Simulation summary

PET-OMat-S (machine-learned potential) run on N2NiSn in P3m1 (remark: without LO-TO splitting) finished: highest optical phonon frequency at Γ = 522 cm^-1
MACE-MPA-0 (machine-learned potential) run on Mn2Si5 in P4/mmm (remark: without LO-TO splitting) finished: highest optical phonon frequency at Γ = 427 cm^-1
DFT-PBE run on Cu3HgC in Pm-3m, -2.4% biaxial strain in the (001) plane (remark: without LO-TO splitting) finished: highest optical phonon frequency at Γ = 632 cm^-1
PET-OMat-S (machine-learned potential) run on CHfNNb in P4/mmm (remark: without LO-TO splitting) finished: highest optical phonon frequency at Γ = 575 cm^-1
AM05 run on K2O6SbTa in Fm-3m (remark: without LO-TO splitting) finished: highest optical phonon frequency at Γ = 855 cm^-1
DFT (LDA) run on wurtzite GaAs in P63mc (remark: without LO-TO splitting) finished: highest optical phonon frequency at Γ = 275 cm^-1 [observed: GaAs (P63mc): highest zone-centre phonon = 267 cm⁻¹ (nanostructure, Raman scattering at room temperature)]
DFT-r2SCAN run on hexagonal La2O3, +1.5% isotropic strain within the (0001) plane (remark: without LO-TO splitting) finished: highest optical phonon frequency at Γ = 438 cm^-1 [observed: unstrained La2O3 (P-3m1): highest zone-centre phonon = 408 cm⁻¹ (single crystal, Raman spectroscopy)]
PET-MAD-S 1.6+D3(BJ) (machine-learned potential) run on Bi5SbTe6 in P3m1 (remark: without LO-TO splitting) finished: highest optical phonon frequency at Γ = 162 cm^-1
DFT-PBE run on ClCsFRb in P4mm, uniaxially strained by +1.5% along [110] (remark: without LO-TO splitting) finished: highest optical phonon frequency at Γ = 170 cm^-1
DFT-PBE run on HfTaO4 in P-4m2 (remark: without LO-TO splitting) finished: highest optical phonon frequency at Γ = 650 cm^-1
DFT-PBEsol run on CHfOTi in R3m (remark: without LO-TO splitting) finished: highest optical phonon frequency at Γ = 676 cm^-1
PET-OMAD-S (machine-learned potential) run on S2Ta, sheet, -2.4% in-plane biaxial strain (remark: without LO-TO splitting) finished: highest optical phonon frequency at Γ = 388 cm^-1